First-principles data

Crystal	Symmetry	Case	Functional	Remark	Result	measured
cubic Ti	Im-3m	-	RPBE	-	density of states within about 0.2 eV of the Fermi level 2.306 states/eV per atom; mean Fermi velocity 2.953 10⁵ m/s	-
hexagonal NiSe	P63/mmc	+2% biaxial strain in the (11-20) plane	LAK	-	density of states within about 0.2 eV of the Fermi level 0.574 states/eV per atom	-
cubic Co$_{2}$PdGe	Fm-3m	-	DFT (PBEsol)	-	density of states within about 0.2 eV of the Fermi level 1.133 states/eV per atom; mean Fermi velocity 2.684 10⁵ m/s; spin polarisation near the Fermi level -57.95 %; largest spin moment on one atom 1.193 μB	-
CuCo2Ni	I4/mmm	-	DFT (PBE)	-	density of states within about 0.2 eV of the Fermi level 1.188 states/eV per atom; mean Fermi velocity 2.643 10⁵ m/s; spin polarisation near the Fermi level -72.67 %; largest spin moment on one atom 1.696 μB; Drude plasma energy (mean over directions) 6.099 eV; Drude plasma energy (in the basal plane) 6.114 eV	-
monoclinic Co$_{3}$NiCu$_{2}$	Cm	+2% uniaxial strain along [010], other dimensions held	RPBE	-	density of states within about 0.2 eV of the Fermi level 0.985 states/eV per atom; spin polarisation near the Fermi level -66.48 %; largest spin moment on one atom 1.706 μB	-
PdNiSn2	Pmn21	-	BLYP	-	density of states within about 0.2 eV of the Fermi level 0.282 states/eV per atom	-
hcp Al	-	+1% biaxial strain in the (0001) plane	DFT (PBE)	-	density of states within about 0.2 eV of the Fermi level 0.426 states/eV per atom; mean Fermi velocity 14.71 10⁵ m/s; energy relative to the unstrained cell 1.668 meV/atom; mean in-plane stress, positive in tension 1.296 GPa	-
TiWAg2S4	P3m1	at 1 GPa	DFT (PBE)	-	density of states within about 0.2 eV of the Fermi level 0.395 states/eV per atom; spin polarisation near the Fermi level 10.47 %; largest spin moment on one atom 0.216 μB	-
cubic LiPdAl$_{2}$	Fm-3m	-	DFT (PBE)	-	density of states within about 0.2 eV of the Fermi level 0.226 states/eV per atom; mean Fermi velocity 10.72 10⁵ m/s	-
rhombohedral Ga$_{4}$PAsSb$_{2}$	R3m	-	DFT-LDA	-	density of states within about 0.2 eV of the Fermi level 0.034 states/eV per atom	-
fcc Ni	-	-	r2SCAN meta-GGA	-	density of states within about 0.2 eV of the Fermi level 1.232 states/eV per atom; mean Fermi velocity 3.562 10⁵ m/s; spin polarisation near the Fermi level -76.91 %; largest spin moment on one atom 0.812 μB	ordered moment 0.6 μB (fcc, for Ni, 0 K, neutron diffraction)
orthorhombic TaNbAsP	Imm2	-2.4% biaxial strain in the (010) plane	optB86b-vdW	-	density of states within about 0.2 eV of the Fermi level 0.165 states/eV per atom; mean Fermi velocity 3.692 10⁵ m/s; energy relative to the unstrained cell 16.71 meV/atom; mean in-plane stress, positive in tension -6.845 GPa	-
Cr3Si-type Nb$_{3}$Pt	-	+2% biaxial strain in the (001) plane	r2SCAN meta-GGA	-	density of states within about 0.2 eV of the Fermi level 1.215 states/eV per atom; energy relative to the unstrained cell 17.81 meV/atom; mean in-plane stress, positive in tension 8.322 GPa	-
hexagonal Tl$_{2}$VCS	P-6m2	-	RPBE	-	density of states within about 0.2 eV of the Fermi level 0.514 states/eV per atom; spin polarisation near the Fermi level 73.84 %; largest spin moment on one atom 1.040 μB	-
AgCuF2	P4/mmm	-	optB88-vdW	doubtful	density of states within about 0.2 eV of the Fermi level 0.453 states/eV per atom	-
Ag3Zn3CdSn	Pmm2	+1.6% biaxial strain in the (100) plane	DFT (PBEsol)	doubtful: the k-mesh, or the interpolation on it, may be too coarse	density of states within about 0.2 eV of the Fermi level 0.285 states/eV per atom	-
FeZrPTe$_{2}$	-	isolated sheet	DFT (PBEsol)	doubtful	density of states within about 0.2 eV of the Fermi level 0.518 states/eV per atom	-
orthorhombic Ag$_{5}$NiSn$_{2}$	Pmm2	at 6 GPa	DFT-LDA	-	density of states within about 0.2 eV of the Fermi level 0.323 states/eV per atom	-
orthorhombic YRe$_{2}$SiC	Cmcm	+0.75% uniaxial strain along [100]	DFT (PBEsol)	-	density of states within about 0.2 eV of the Fermi level 0.431 states/eV per atom; energy relative to the unstrained cell 0.332 meV/atom; uniaxial stress, positive in tension 1.387 GPa	-
tetragonal PbMnTiO$_{4}$	I4mm	-	rev-vdW-DF2	doubtful	density of states within about 0.2 eV of the Fermi level 0.207 states/eV per atom; spin polarisation near the Fermi level -92.07 %	-
cubic AlCNi$_{3}$	Pm-3m	on the lattice of MgCNi3	DFT (PBE)	-	density of states within about 0.2 eV of the Fermi level 0.449 states/eV per atom; shear modulus (Hill average) 65.28 GPa; Young's modulus (Hill average) 173.7 GPa; elastic constant C11 314.3 GPa; elastic constant C12 98.71 GPa; elastic constant C44 46.09 GPa	-
tetragonal ZrNi	P4/nmm	at 7.5 GPa	DFT (PBE)	-	density of states within about 0.2 eV of the Fermi level 0.955 states/eV per atom	-
beta-LiAg	Pm-3m	-	DFT (PBE)	-	density of states within about 0.2 eV of the Fermi level 0.285 states/eV per atom; shear modulus (Hill average) 14.45 GPa; Young's modulus (Hill average) 38.87 GPa; elastic constant C11 47.58 GPa; elastic constant C12 38.95 GPa; elastic constant C44 30.46 GPa	-
beta-TiBr$_{3}$	-	+3.6% biaxial strain in the (0001) plane	DFT-LDA	doubtful	density of states within about 0.2 eV of the Fermi level 0.580 states/eV per atom; spin polarisation near the Fermi level 34.19 %	-
rhombohedral SnSSe	R3m	on the lattice of WSSe	vdW-DF-C09	-	density of states within about 0.2 eV of the Fermi level 0.635 states/eV per atom; mean Fermi velocity 7.390 10⁵ m/s	-
orthorhombic Ga$_{3}$AlN$_{2}$As$_{2}$	Cmm2	on the lattice of Ga3AlN2P2	DFT (PBEsol)	-	density of states within about 0.2 eV of the Fermi level 0.124 states/eV per atom	-
RbCuMnN2	P-4m2	at 6 GPa	DFT (PBE)	-	density of states within about 0.2 eV of the Fermi level 0.445 states/eV per atom; spin polarisation near the Fermi level 63.41 %; largest spin moment on one atom 2.522 μB	-
alpha-MnS	Fm-3m	-	DFT (PBEsol)	not the ground state	density of states within about 0.2 eV of the Fermi level 0.624 states/eV per atom; mean Fermi velocity 5.867 10⁵ m/s; spin polarisation near the Fermi level -20.49 %; largest spin moment on one atom 3.676 μB	ordered moment 4.54 μB (for Mn, at 4.2 K, by neutron diffraction)
trigonal Nb$_{2}$C	P-3m1	+1.5% uniaxial strain along [11-20], other dimensions held	DFT (PBEsol)	-	density of states within about 0.2 eV of the Fermi level 0.487 states/eV per atom	-
D03 TaW$_{3}$	-	-	TPSS	-	density of states within about 0.2 eV of the Fermi level 0.377 states/eV per atom; mean Fermi velocity 7.939 10⁵ m/s	-
monoclinic Ti$_{3}$PtAl$_{4}$	Pm	-	DFT (PBE)	-	density of states within about 0.2 eV of the Fermi level 0.707 states/eV per atom	-
TiMo3N4	C2/m	-	revPBE+SOC	-	density of states within about 0.2 eV of the Fermi level 0.397 states/eV per atom	-